Calculated properties

When Heusler LuAu2In (+3% (001) biaxial strain, out-of-plane dimension fixed) is calculated with r²SCAN, the computed bandgap energy is 0.0 eV.

When HgGeO3 in No. 155 is calculated with PBEsol, the average volume per atom is 12 Å3/atom.

We ran HSE06@PBE on Ge2CO2 in No. 119 (-1.6% equibiaxial strain in (001)) and found that its computed Eg^dir is 2.841 eV.

When Li6BiAs (lithium bismuth arsenide) in No. 123 is calculated with LDA, the E_form is -0.7 eV/atom.

When TaMo3As4 (tantalum molybdenum arsenide) in No. 187 (+2% axial strain in the [0001] direction) is calculated with PW91, the computed bandgap energy is 0.0 eV.

We ran PBEsol on ordered Na0.5Li0.5GaSe2 in No. 20 and found that its hole effective mass (harmonic mean over directions) is 0.589 mₑ, its Voigt–Reuss–Hill shear modulus is 8.53 GPa, its polycrystalline Young's modulus (Hill) is 23.05 GPa, its polycrystalline Poisson's ratio ν (Hill average) is 0.351 and its longitudinal wave velocity of the polycrystalline aggregate is 3.064 km s⁻¹.

When Ru3NiSi8 (ruthenium nickel silicide) in No. 47 is calculated with PBEsol, the average volume per atom is 14 Å3/atom.

When NdS in Fm-3m is calculated with PBE (remark: without LO-TO splitting), the highest optical phonon frequency at Γ is 242 cm^-1.

When ordered Si0.25Ge1.75Mo in No. 6 (+0.5% equibiaxial strain in (001)) is calculated with PET-OMAD-S (machine-learned potential), the E_strain is 0.821 meV/atom and the mean in-plane stress (negative in compression) is 1.711 GPa.

When Ba2TiMoO6 (barium titanium molybdenum oxide) in No. 123 is calculated with CHGNet 0.3.0 (machine-learned potential), the average volume per atom is 14 Å3/atom.

We ran PBEsol on Sr2NCl in No. 166 (-2% equibiaxial strain in (0001)) and found that its lattice parameter a is 3.776 Å, its unit-cell edge length c is 21.22 Å, its density is 4.271 g/cc, its average nearest-neighbor distance is 2.697 Å, its shortest Cl–neighbor distance in the first coordination shell is 3.083 Å and its maximum first-shell Cl–neighbour separation r_max is 3.083 Å. In the lab, unstrained Sr2NCl (R-3m) shows a = 3.889, c = 20.898 Å (diffraction).

We ran HSE06@PBE on In2GaAlP2As2 in Pm and found that its computed bandgap energy is 1.1 eV.

When ordered AlAs0.5Sb0.5 in No. 8 is calculated with PET-OMat-S (machine-learned potential), the bulk elastic modulus is 56 GPa.

When NiH (nickel hydride) in No. 225 is calculated with r²SCAN, the computed bandgap energy is 0.0 eV.

We ran AM05 on zinc blende Si0.5Sn0.5 and found that its average volume per atom is 27 Å3/atom.

We ran r²SCAN+rVV10 on L10 PdMn (remark: not the ground state) and found that its electronic DOS in a window of about ±0.2 eV centered on the Fermi energy is 0.281 states/eV per atom, its mean Fermi velocity ⟨vF⟩ is 7.676 10⁵ m/s, its spin polarization ratio near the Fermi energy is -15.62 % and its largest on-site spin moment is 4.157 Bohr magnetons. In experiments on PdMn (CuAuI type, P4/mmm), the ordered moment is 4.4 μB (for Mn, 298 K, neutron diffraction).